HSE06@PBE predicts that Cd4Mg2SeS5 (space group P3m1, trigonal) has a theoretical smallest direct gap of 1.874 eV.
PBE0@PBE gives ordered Na0.5Li0.5NbO3 (space group R3, rhombohedral) (pressure: 1.5 GPa) a theoretical smallest direct gap of 5.817 eV.
HSE06@PBE gives Sr2OI2 (space group Ibam, orthorhombic) (biaxially strained by +0.5% in the (100) plane) a theoretical smallest direct gap of 4.378 eV.
Experimentally, ZrO2 (tetragonal, P42/nmc) has a smallest direct gap of 5.87 eV (film, nanostructure, 5 nm layers in Al2O3 nanolaminate, Al2O3 absorption subtracted, optical transmission and reflection). GW (G0W0@PBE) predicts that tetragonal ZrO2 has a theoretical smallest direct gap of 5.680 eV.
Measurements on Ge2SSe (alloy, Pnma) find a smallest direct gap of 1.38 eV (polarised absorption and photoreflectance). HSE06@PBE gives Ge2SSe (space group Pmn21) a theoretical smallest direct gap of 1.692 eV.
As measured, MoO3 (orthorhombic alpha-MoO3, Pnma) has a smallest direct gap of 3.2 eV (nanostructure, diffuse reflectance spectroscopy). DFT-LDA predicts that MoO3-II (space group P21/m) has a theoretical smallest direct gap of 2.213 eV.
Experiment gives MgTe (P63mc) a band gap of 3.49 eV (β, wurtzite, direct). GW (G0W0@LDA) gives wurtzite MgTe (space group P63mc) a theoretical smallest direct gap of 3.424 eV.
HSE06@PBE predicts that ordered Zn0.5Hg0.5S (space group P-4m2, tetragonal) has a theoretical smallest direct gap of 1.582 eV.
PBE+D3(BJ) gives ordered AlP0.75Sb0.25 (space group R3m, rhombohedral) (+2% [0001] uniaxial strain) (remark: doubtful: the gap is so narrow that the bands may be crossed or inverted) a theoretical smallest direct gap of 0.563 eV.
vdW-DF-cx predicts that Ti2N2O (space group Cmc21) (-4.5% uniaxial strain along [100]) has a theoretical smallest direct gap of 2.123 eV.
HSE06@PBE predicts that GeSi2N4 (space group Pm, monoclinic) (biaxially strained by -0.8% in the (100) plane) has a theoretical smallest direct gap of 5.022 eV.
r2SCAN meta-GGA gives HfZrSiO6 (space group P3m1) a theoretical smallest direct gap of 2.819 eV.
r2SCAN+D4 predicts that ordered In0.75Ga0.25Se (space group P3m1, trigonal) (biaxially strained by +1% in the (0001) plane) has a theoretical smallest direct gap of 0.529 eV.
Measurements on unstrained ScN (rock-salt, Fm-3m) find a smallest direct gap of 2.1 eV. HSE03 gives ScN (scandium nitride) (space group P6_3mc, hexagonal) (lattice parameters set to InN values) a theoretical smallest direct gap of 3.921 eV.
GGA-PBEsol predicts that NaSbO2 (space group P4mm, tetragonal) (under biaxial strain of +2% in the (110) plane, other dimensions fixed) (remark: doubtful) has a theoretical smallest direct gap of 1.335 eV.
As measured, GeO2 (P42/mnm) has a band gap of 4.68 eV (rutile, 10 K, optical absorption). GW (G0W0@PBE) predicts that rutile GeO2 (space group P42/mnm) has a theoretical smallest direct gap of 3.107 eV.
HSE06@PBE predicts that Rb2CaH2Cl2 (space group P4/mmm, tetragonal) (lattice parameters set to K2CaH2Cl2 values) has a theoretical smallest direct gap of 5.015 eV.
rSCAN gives BaSrHf2O6 (space group P4/mmm) (+0.75% biaxial strain in the (001) plane) a theoretical smallest direct gap of 4.471 eV.
In experiments on unstrained InS (β, orthorhombic), the smallest direct gap is 2.58 eV. PBE+D3(BJ) gives InS (indium sulfide) (space group C2/m, monoclinic) (lattice parameters set to InSe values) a theoretical smallest direct gap of 1.343 eV.
GGA-PBEsol gives ordered NaTa0.5Nb0.5O3 (space group P4/m, tetragonal) a theoretical smallest direct gap of 2.290 eV.
HSE06@PBE predicts that Sn5MgO6 (space group P4mm) has a theoretical smallest direct gap of 1.973 eV.
GGA-PBE gives Mg5ZnO6 (space group P2/m) a theoretical smallest direct gap of 3.561 eV.
DFT-LDA predicts that YSc6InN8 (yttrium scandium indium nitride) (space group C2/m, monoclinic) has a theoretical smallest direct gap of 0.252 eV.
HSEsol predicts that YSc2In3N6 (yttrium scandium indium nitride) (space group P3m1, trigonal) has a theoretical smallest direct gap of 2.702 eV.